{"formula": "OsPAs", "sg": "Pmn21", "case": "at 6 GPa", "xc": "GGA-PBE", "volume [Å³ per atom]": 15.7}
{"formula": "cubic double perovskite Ba2CaOsO6", "case": "ε_biax = -1% in the (111) plane", "xc": "GGA-PBEsol", "remark": "not the ground state", "magnetization M [μ_B/atom]": 0.17}
{"formula": "hexagonal Ti6AlSiC4", "sg": "#187", "case": "ε_biax = +1% in the (0001) plane", "xc": "r²SCAN", "out-of-plane strain normal to (0001) [%]": -0.488}
{"formula": "monoclinic silicon diselenide", "sg": "#5", "case": "ε_biax = -2% in the (001) plane", "xc": "PET-OMAD-S (machine-learned potential)", "volume [Å³ per atom]": 29.6, "experimental value": "unstrained SiSe2 (Ibam): volume = 28.25 Å³/atom (diffraction)"}
{"formula": "rhombohedral ordered Si0.5Ge0.5", "sg": "#160", "case": "ε_biax = -2% in the (11-20) plane", "xc": "Tersoff (force field)", "E_strain [meV/atom]": 10.40, "mean in-plane stress σ∥ (positive = tensile) [GPa]": -4.042}
{"formula": "TlV2CrF11", "sg": "C2/m", "xc": "PBE+U", "magnetization M [μ_B/atom]": 0.10}
{"formula": "monoclinic GeSiN2O", "sg": "#8", "case": "biaxially strained by -3.6% in the (001) plane, cell otherwise fixed", "xc": "PET-MAD-S 1.6 (machine-learned potential)", "E_strain [meV/atom]": 33.22, "mean in-plane stress σ∥ (positive = tensile) [GPa]": -11.99}
{"formula": "trigonal YScInN3", "sg": "#156", "case": "uniaxially strained by -3% along [0001], zero transverse strain", "xc": "r²SCAN", "electron band mass [m₀]": 0.50}
{"formula": "rhombohedral ordered YAl0.5Ga0.5O3", "sg": "#146", "xc": "MACE-MPA-0 (machine-learned potential)", "enthalpy of formation [eV per atom]": -2.98}
{"formula": "γ''-iron mononitride", "case": "ε_biax = +0.5% in the (001) plane", "xc": "AM05", "mean density of states in a window of roughly ±0.2 eV centred on EF [states/eV per atom]": 0.681, "⟨vF⟩ [10⁵ m/s]": 3.559}
{"formula": "tetragonal ordered CuGa0.5Al0.5Se2", "sg": "#82", "case": "uniaxially strained by +3% along [100], zero transverse strain", "xc": "GGA-PBEsol", "theoretical minimum direct band gap [eV]": 0.376}
{"formula": "NbTa2C3", "sg": "P-3m1", "xc": "MACE-MPA-0 (machine-learned potential)", "remark": "without LO-TO splitting", "highest phonon wavenumber at q = 0 (without LO–TO splitting) [cm-1]": 627}
{"formula": "MnVN2", "sg": "R-3m", "case": "-1% uniaxial strain along [11-20]", "xc": "GGA-PBE", "mean lateral strain ε_lat [%]": 0.250}
{"formula": "hexagonal TaReSe4", "sg": "#187", "xc": "PBE+D3(BJ)", "volume [Å³ per atom]": 20.3}
{"formula": "hexagonal ordered Hf0.5Ti0.5N", "sg": "#187", "xc": "LAK", "remark": "doubtful", "⟨vF⟩ [10⁵ m/s]": 4.187}
{"formula": "tetragonal NiAgIn4", "sg": "#97", "xc": "r²SCAN", "mean density of states in a window of roughly ±0.2 eV centred on EF [states/eV per atom]": 0.443}
{"formula": "WSiC2", "sg": "Cm", "case": "-0.8% biaxial strain in the (001) plane", "xc": "GGA-PBE", "mean density of states in a window of roughly ±0.4 eV centred on EF [states/eV per atom]": 0.335}
{"formula": "trigonal strontium cerate", "sg": "#156", "xc": "GGA-PBE", "lattice constant a [Å]": 3.864, "unit-cell parameter c [Å]": 6.088, "density [g/cm³]": 5.817, "average nearest-neighbor distance [Å]": 2.311, "experimental value": "SrCeO3 (perovskite, Pnma): density = 5.854 g/cm³ (from unit-cell volume)"}
{"formula": "TiIr2NbO8", "sg": "Cmmm", "case": "on the lattice of TiV2NbO8", "xc": "GGA-PBE", "mean density of states in a window of roughly ±0.4 eV centred on EF [states/eV per atom]": 0.408}
{"formula": "tetragonal ordered In0.5Ga0.5N", "sg": "#115", "case": "+3% [001] uniaxial strain", "xc": "GGA-PBEsol", "frequency of the lowest Γ-point optical mode (negative values denote imaginary frequencies) [cm-1]": 141.1}
{"formula": "orthorhombic LaYAl2O6", "sg": "#44", "xc": "GGA-PBEsol", "volume [Å³ per atom]": 10.5}
{"formula": "GeSi5N8", "sg": "Pm", "case": "-3% biaxial strain in the (010) plane", "xc": "HSE06+D3(BJ)", "theoretical minimum direct band gap [eV]": 5.525}
{"formula": "trigonal In6N2As3Sb", "sg": "#156", "case": "-3% [11-20] uniaxial strain", "xc": "PET-OMat-S (machine-learned potential)", "volume [Å³ per atom]": 25.5}
{"formula": "orthorhombic Sn2Si3CGe4", "sg": "#44", "xc": "GGA-PBEsol", "volume [Å³ per atom]": 21.2}